CsSn2Br5 (I4/mcm): theory against experiment

Lattice constant a
- calculated, HSE06: 8.589 Å
- calculated, r2SCAN: 8.566 Å
- calculated, PBE: 8.608 Å
- lab: 8.504 Å (powder, 295 K, synchrotron XRD)